1. hexagonal KMgSb (P6₃mc): r²SCAN+rVV10 (remark: doubtful: it includes the strain energy of another functional's geometry) formation energy from the elements -0.52 eV atom⁻¹
2. orthorhombic KLiPdBr₄ (Pmmm): DFT-r2SCAN (remark: doubtful: it includes the strain energy of another functional's geometry) formation energy from the elements -1.29 eV atom⁻¹
3. tetragonal MgLu₂S₄ (I4̄2d): DFT-PBEsol formation energy from the elements -1.87 eV atom⁻¹
4. Au2In3Sn (R-3m), R-3m order with 50% unlike pairs: revPBE (remark: doubtful: it includes the strain energy of another functional's geometry) formation energy from the elements -0.19 eV atom⁻¹
5. monoclinic YSc₂AlN₄ (P2/m): DFT-PBE formation energy from the elements -1.51 eV atom⁻¹
6. orthorhombic CSi₅ (Imm2): WC (remark: doubtful: it includes the strain energy of another functional's geometry) formation energy from the elements 0.12 eV atom⁻¹
7. Ti3PtSi4 (Pm): DFT-r2SCAN (remark: doubtful: it includes the strain energy of another functional's geometry) formation energy from the elements -0.60 eV atom⁻¹
8. BaBiS2F (P4/nmm): PET-MAD-S 1.6+D3(BJ) (machine-learned potential) formation energy from the elements -2.07 eV atom⁻¹
9. orthorhombic MnSbO₄ (C222₁): PBE+U formation energy from the elements -1.90 eV atom⁻¹
10. SnAl2HfO6 (P4/mmm): DFT-r2SCAN formation energy from the elements -2.66 eV atom⁻¹
11. YScSi2O7 (C2): DFT-r2SCAN (remark: doubtful: it includes the strain energy of another functional's geometry) formation energy from the elements -3.52 eV atom⁻¹
12. ZrVC2 (C2/m): r²SCAN+rVV10 (remark: doubtful: it includes the strain energy of another functional's geometry) formation energy from the elements -0.67 eV atom⁻¹
13. HfWCTi (R3m): MACE-MPA-0 (machine-learned potential) formation energy from the elements -0.28 eV atom⁻¹
14. trigonal Zn₃SeTe₂ (P3m1): PET-OMat-S (machine-learned potential) formation energy from the elements -0.53 eV atom⁻¹
15. rhombohedral ScNbPS₂ (R3m): optB88-vdW formation energy from the elements -1.47 eV atom⁻¹
16. tetragonal Ba₂SnTiO₆ (P4/mmm), initial space group P4/mmm: DFT (LDA) (remark: doubtful: it includes the strain energy of another functional's geometry) formation energy from the elements -3.05 eV atom⁻¹
17. rhombohedral Ti₂RuFeO₆ (R3): DFT-PBEsol formation energy from the elements -2.18 eV atom⁻¹
18. orthorhombic Mg₂CuO₃ (Immm): DFT-PBE formation energy from the elements -1.93 eV atom⁻¹
19. WTeSe, atomically thin sheet: rev-vdW-DF2 formation energy from the elements -0.16 eV atom⁻¹
20. orthorhombic CuGaSeTe (I2₁2₁2₁): DFT (LDA) formation energy from the elements -0.34 eV atom⁻¹
21. Sn2Pb5Si (R3m): PW91 formation energy from the elements 0.26 eV atom⁻¹
22. monoclinic In₅AlSbPAs₄ (Pm): DFT-PBE formation energy from the elements -0.23 eV atom⁻¹
23. tetragonal ReMoO₆ (P42₁2): DFT-PBE (remark: doubtful: it includes the strain energy of another functional's geometry) formation energy from the elements -1.82 eV atom⁻¹
24. trigonal Li₆CdIn₅ (P3m1): rSCAN (remark: doubtful: it includes the strain energy of another functional's geometry) formation energy from the elements -0.36 eV atom⁻¹
25. Sn3C2Ge (Cmc21): PET-MAD-S 1.6 (machine-learned potential) formation energy from the elements 0.65 eV atom⁻¹
26. alpha-tungsten trioxide (P4/nmm): DFT-PBEsol formation energy from the elements -2.21 eV atom⁻¹ [measured: WO3 (P21/c): formation enthalpy -842.9 kJ/mol]
27. BaAl2 (P4/nmm): DFT-PBE (remark: doubtful: it includes the strain energy of another functional's geometry) formation energy from the elements -0.26 eV atom⁻¹
28. cubic Ti₃Co₅ (Im3̄m): DFT-PBEsol formation energy from the elements -0.28 eV atom⁻¹
29. tetragonal Sr₂H₂ClBr (P4mm): DFT-PBEsol formation energy from the elements -1.58 eV atom⁻¹
30. orthorhombic In₂GaP₂As (Imm2): DFT-PBEsol formation energy from the elements -0.24 eV atom⁻¹
31. tetragonal Sc₂ReO₅ (P4/n): MACE-MPA-0 (machine-learned potential) formation energy from the elements -2.77 eV atom⁻¹
32. TaNbN2 (P-6): PET-MAD-S 1.6 (machine-learned potential) formation energy from the elements -1.29 eV atom⁻¹